| formula | space group | system | experimental value | method | computed bandgap energy [eV] |
|---|---|---|---|---|---|
| O3PbZr | #38 | uniaxial [010] strain of +2% | - | r2SCAN | 3.09 |
| ordered Ga0.625Al0.375N | #1 | - | - | HSE06@PBE | 4.02 |
| ScGaBiAlO6 | R3 | - | - | r2SCAN | 3.48 |
| ordered Ge0.8Si0.2 | #12 | - | Ge0.8Si0.2 (diamond, random alloy, Fd-3m): band gap 0.85 eV (300 K) | PBE | 0.26 |
| zinc-blende InP | F-43m | - | band gap 1.34 eV (zinc blende, 300 K) | HSE06@PBE | 1.33 |
| Mn3Ni2PtSb3 | #156 | under biaxial strain of -2% in the (0001) plane | - | PBEsol | 0.00 |
| O2Zr | #137 | under biaxial strain of -3% in the (001) plane | unstrained O2Zr (tetragonal, P42/nmc): band gap 5.8 eV | GW (G₀W₀@PBEsol) | 5.91 |
| HgZn3S4 | P3m1 | - | - | PW91 | 0.87 |
| Al2GaN3 | #156 | under biaxial strain of +2% in the (11-20) plane | Al2GaN3 (alloy, P63mc): band gap 4.87 eV (film, optical transmittance and reflectance) | LAK | 3.54 |
| InSn | #194 | under biaxial strain of +1% in the (11-20) plane, other dimensions fixed | unstrained InSn (phase not stated): band gap 0 eV (a metal, no gap) | LDA | 0.00 |
| Cl8ScTa | #3 | - | - | PBE+D3(BJ) | 2.06 |
| AsGaInN | #160 | uniaxial [0001] strain of +2% | - | PBE | 0.00 |
| AlGaInN3 | #36 | under biaxial strain of +1.5% in the (010) plane, other dimensions fixed | - | PBEsol | 1.27 |
| CdMg2O4Zn | #6 | under biaxial strain of -1.6% in the (001) plane | - | HSE06@PBE | 2.69 |
| ordered Ga0.75Al0.25As | #8 | - | Ga0.75Al0.25As (alloy, F-43m): band gap 1.81 eV (film, 300 K, direct, reflectivity) | PBEsol | 0.61 |
| GeO16Si6Sn | #5 | under biaxial strain of -1% in the (010) plane | - | HSE06@PBE | 5.86 |
| K3NbO8 | #121 | under biaxial strain of +3.6% in the (100) plane, other dimensions fixed | - | PBE | 2.83 |
| ordered Sn0.125Si0.875C | #160 | applied [0001]–[1-100] shear of +3.6% | - | PBEsol | 0.44 |
| ZnGeN2 | P21/c | - | ZnGeN2 (Pna21): band gap 3.4 eV (direct) | PBEsol | 1.57 |
| Pb2HfTiO6 | Pmm2 | - | - | PBE+U | 2.43 |
| CdHgZn2S4 | P3m1 | +3% biaxial strain in the (0001) plane | - | PBEsol+D3 | 0.66 |
| GeSi5 | P3m1 | -1% biaxial strain in the (0001) plane | - | WC | 0.28 |
| Se2Si | #72 | under biaxial strain of +0.75% in the (100) plane | unstrained Se2Si (phase not stated): band gap 2.4 eV | PBE+D3(BJ) | 1.48 |
| cubic BaO3Sn | #221 | - | band gap 3.1 eV (perovskite) | GW (G₀W₀@PBE) | 1.32 |